Computed values

According to PBEsol, ReIrCu2N6 [R-3] (at 8 GPa) has a lattice constant a of 5.047 Å, a lattice constant c of 13.34 Å, a density of 9.983 g/cm³, a mean distance to the nearest neighbour of 1.928 Å, a shortest distance from Re to its first shell of neighbours of 1.963 Å and a longest distance from Re to its first shell of neighbours of 1.963 Å.

According to AM05, NbTi3C4 [Pmmm] ((001)-plane biaxial strain: -2.4%) (remark: doubtful: the k-mesh, or the interpolation on it, may be too coarse) has a density of states within about 0.2 eV of the Fermi level of 0.244 states/eV per atom.

According to TPSS, AuGaSeTe [R3m] has a density of states within about 0.2 eV of the Fermi level of 0.179 states/eV per atom and a mean Fermi velocity of 3.988 10⁵ m/s.

At the PBEsol level, AgAu6Al5 [P3m1] shows an energy of formation of -0.15 eV per atom.

At the PBE level, Mo2F5 [C2/c] (remark: not the ground state) shows a volume of 16.3 Å³ per atom.

At the rSCAN level, Al2CS [P3m1] shows a volume of 15.4 Å³ per atom.

According to PBEsol, Al2CO [P-6m2] has a lattice constant a of 3.454 Å, a lattice constant c of 4.066 Å, a density of 3.241 g/cm³ and a mean distance to the nearest neighbour of 1.994 Å. Experiment gives Al2CO (wurtzite, P63mc) a density of 3.09 g/cm³ (X-ray density).

At the PBE level, MoRu [P4/mmm] (cell parameters taken from MoCu) shows a density of states within about 0.2 eV of the Fermi level of 1.163 states/eV per atom and a mean Fermi velocity of 5.783 10⁵ m/s.

At the PBE level, ZrN [P63/mmc] shows a volume of 12.6 Å³ per atom. Experiment gives ZrN (Fm-3m) a volume of 11.99 Å³/atom (diffraction).

According to SCAN, TiCu [P-6m2] has an energy of formation of 0.11 eV per atom. When TiCu (P4/nmm) is measured, the formation enthalpy is -22.25 kJ/mol (calorimetry).

At the PBE+D3(BJ) level, InBNP [R3m] (remark: doubtful: the gap is so narrow that the bands may be crossed or inverted) shows a calculated smallest direct gap of 0.075 eV.

At the r²SCAN level, cubic Na3Sb shows a calculated smallest direct gap of 1.166 eV. Experiment gives Na3Sb (hexagonal, Na3As type, P63/mmc) a band gap of 1.1 eV (n-type).

According to PBEsol, Sr2ScTaO6 [P4/mmm] has an energy of formation of -3.24 eV per atom.

According to WC, Fe3Ge [Pm-3m] has a net moment of 1.56 μB per atom. In the lab, it shows a saturation moment per atom of 1.65 μB (cubic).

According to r²SCAN, TiMoGe4 [P2/c] has a mean distance from the Ge site to its first shell of neighbours of 2.853 Å.

At the PBEsol level, α-CaF2 ((001)-plane biaxial strain: +2%) shows a density of 3.154 g/cm³, a mean distance to the nearest neighbour of 2.373 Å, a shortest distance from Ca to its first shell of neighbours of 2.373 Å, a longest distance from Ca to its first shell of neighbours of 2.373 Å and a strain normal to the (001) plane of -1.095 %. In experiments on unstrained CaF2 (CaF2 type, Fm-3m), the density is 3.18 g/cm³.